| Crystal | Space group | System | Theory | Remark | Result | experiment |
|---|---|---|---|---|---|---|
| MnGe4Se2Te3 | #107 | +1% axial strain in the [001] direction | GGA-PBE | - | volume 25.3 Å³ per atom | - |
| LaTiO2S | P4/mmm | - | DFT-LDA | - | density of states within about 0.2 eV of the Fermi level 0.364 states/eV per atom | - |
| Al4GaP5 | #119 | +1% equibiaxial strain in (001), other strain components zero | GGA-PBE | without LO-TO splitting | highest zone-center phonon 456 cm⁻¹ | - |
| Rb3CsI2Br2 | #139 | - | DFT-LDA | - | lowest optical phonon at the zone centre (negative if imaginary) 20.66 cm⁻¹ | - |
| rhombohedral KNbO3 | R3m | - | DFT-LDA | - | volume 12.4 Å³ per atom | KNbO3 (P4mm): volume 12.98 Å³/atom (diffraction) |
| Ga2InN3 | #156 | - | HSE06@PBE | - | calculated smallest direct gap 1.547 eV | - |
| Ni2PdPtGe4 | #6 | ε_biax = +1% in the (001) plane | GGA-PBEsol | - | longest distance from Ni to its first shell of neighbours 2.520 Å; strain normal to the (001) plane -1.089 % | - |
| perite BiPbO2Cl | - | -3% equibiaxial strain in (100), other strain components zero | GGA-PBEsol | without LO-TO splitting | highest zone-center phonon 550 cm⁻¹ | - |
| Sn2Cu3Ni3 | #25 | ε_biax = -0.5% in the (001) plane | GGA-PBEsol | - | density of states within about 0.2 eV of the Fermi level 0.545 states/eV per atom; energy relative to the unstrained cell 0.405 meV/atom; mean in-plane stress, positive in tension -1.041 GPa | - |
| SnSi5 | #156 | - | GFN1-xTB (tight binding) | without LO-TO splitting | highest zone-center phonon 468 cm⁻¹ | - |
| Sn2Hf | #180 | ε_biax = +2.4% in the (0001) plane | r²SCAN | doubtful | energy relative to the unstrained cell 16.97 meV/atom | - |
| CdCl2 | #166 | - | HSE06@PBE | - | calculated band gap 4.71 eV | band gap 6.4 eV (single crystal, near-normal-incidence reflectance) |